crystal	symmetry	system	method	remark	result	measured
intermetallic CuAl3	P21/m	-	r2SCAN+SOC	-	average volume per atom 14.6 A^3/atom	-
hafnium zirconium titanium arsenide HfZrTi2As2	I4mm	external pressure of 5 GPa	DFT-r2SCAN	-	lowest ω_opt(Γ) (< 0 if imaginary) 108.3 1/cm	-
Ga3Al3P4Bi2	Pmm2	-	DFT-r2SCAN	-	lowest ω_opt(Γ) (< 0 if imaginary) 36.41 1/cm; direction-averaged lattice contribution to the thermal conductivity at 300 K 15.27 W m-1 K-1; isotopically pure lattice thermal conductivity κ_pure at 300 K, averaged over x, y and z 15.38 W m-1 K-1	-
MgZrTa	Cmme	-	DFT-PBEsol	-	average volume per atom 20.3 A^3/atom	-
bcc Rh	-	-	DFT-PBEsol	-	magnetic moment 0.39 μ_B/atom	-
TiNbAl2	P4/mmm	-	OFR2	-	average volume per atom 16.1 A^3/atom	-
lead silicide PbSi5	C2/m	+1.2% (001) biaxial strain	DFT-PBEsol	doubtful: the gap is so narrow that the bands may be crossed or inverted	computed energy band gap 0.02 eV	-
PNO	Cc	-1.5% (001) biaxial strain	DFT-r2SCAN	-	strain energy per atom 1.940 meV atom⁻¹; average of the two in-plane principal stresses (tension taken as positive) -1.246 GPa	-
ordered MgS0.5Te0.5	P3m1	+2.25% (0001) biaxial strain	DFT-r2SCAN	-	strain energy per atom 6.600 meV atom⁻¹; average of the two in-plane principal stresses (tension taken as positive) 1.664 GPa	-
intermetallic Ta4Nb4NiPd3	I4mm	external pressure of 3 GPa	DFT-r2SCAN	-	unit cell dimension a 4.610 Å; cell parameter along the c axis 18.44 Å; calculated density 12.48 g/cm³; average nearest-neighbor distance 2.710 Å; shortest Nb nearest-neighbour distance 2.783 Å; d_max from Nb to its first coordination shell 3.290 Å	-
Ga4B3Sb7	R3m	-	PET-OMAD-S (machine-learned potential)	-	E_form 0.23 eV per atom	-
lithium iridium telluride LiIrTe2	R-3m	-	DFT-PBEsol	without LO-TO splitting	highest Γ-point phonon frequency 193 1/cm	-
intermetallic PdAl2	Fm-3m	+3.6% (001) biaxial strain	DFT (LDA)	-	average volume per atom 17.1 A^3/atom	-
gallium aluminum antimonide GaAl6Sb7	R3m	-	DFT (LDA)	-	average volume per atom 28.3 A^3/atom	-
intermetallic Ta6NiPt3	Amm2	-1.5% (100) biaxial strain	DFT-PBEsol	-	average volume per atom 16.0 A^3/atom	-
lanthanum nickel silicide La2NiSi	R3m	fixed La2NiGa cell	DFT-HSE06	doubtful: it relaxed to a cell whose proportions differ from the given one's by over 8%	computed energy band gap 0.00 eV	-
magnesium cadmium mercury selenide MgCd2Hg2Se5	I-4m2	-3.6% [110] uniaxial strain	DFT-PBEsol	-	average volume per atom 27.8 A^3/atom	-
B4PAsSb2	R3m	+0.5% [11-20] uniaxial strain	DFT-r2SCAN	-	computed energy band gap 0.62 eV	-
Lu6TeO12	R-3	-	HSEsol	-	computed energy band gap 4.69 eV	-
intermetallic NbRuIrCo	Pmmm	+0.8% (001) biaxial strain	MACE-MPA-0 (machine-learned potential)	-	lowest ω_opt(Γ) (< 0 if imaginary) 103.9 1/cm	-
lanthanum titanium tin carbide LaTi2SnC	P4/mmm	-	PBEsol+DMFT	-	maximum dynamically screened moment of a d shell in the paramagnetic state 0.441 μB; largest instantaneous d-shell magnetic moment 1.643 μB; mass enhancement m*/m 1.452	-
LiH3S2	C2/m	-	DFT-r2SCAN	-	computed energy band gap 4.48 eV	-
AlBP2	Pmn21	+0.8% [001] uniaxial strain	PBEsol on HSE06 bands + SOC	-	orientation-averaged electron mobility at 300 K 186.3 cm²/Vs; μe along the stress axis at 300 K 68.47 cm²/Vs; μn (⊥ stress, avg., 300 K) 245.3 cm²/Vs; Tr(μh)/3 at T = 300 K 275.1 cm²/Vs; 300 K mobility of holes in the loading direction 127.6 cm²/Vs; 300 K mobility of holes averaged over directions perpendicular to the stress 348.8 cm²/Vs	-
rhombohedral Sb	R-3m	+0.5% biaxial strain in the (11-20) plane	DFT (LDA)	-	average volume per atom 29.9 A^3/atom	unstrained Sb (R-3m): volume = 30.14 Å³/atom (diffraction)
Os3As2	P-3m1	+4.5% shear strain between [0001] and [11-20]	DFT-HSE06	-	computed energy band gap 0.00 eV	-
Ga2AlP2As	P3m1	-	PET-MAD-S 1.6 (machine-learned potential)	-	Hill shear modulus 45.30 GPa; aggregate Young's modulus Y (VRH) 112.9 GPa; c11 143.2 GPa; c12 43.66 GPa; c13 34.70 GPa; c33 154.4 GPa	-
SnPbSe4O12	P-1	-	SCAN+rVV10	-	average volume per atom 15.0 A^3/atom	-
Hf3RuCN3	Pm-3m	fixed Hf3ZrCN3 cell	DFT-PBEsol	-	density of states within about 0.2 eV of the Fermi energy 0.443 states/eV per atom; maximum spin magnetic moment on a single atom 0.000 μB	-
Ga5N3P2	R3m	-	DFT-HSE06	-	E_form -0.26 eV per atom	-
intermetallic Y3Zn2Al	C2/m	-	DFT-HSE06	-	average volume per atom 23.3 A^3/atom	-
intermetallic Ti2Au3	C2/m	-	DFT-HSE06	-	magnetic moment 0.63 μ_B/atom	-
magnesium niobium oxide MgNb2O5	Cmcm	-	r2SCAN+rVV10	-	computed energy band gap 0.00 eV	-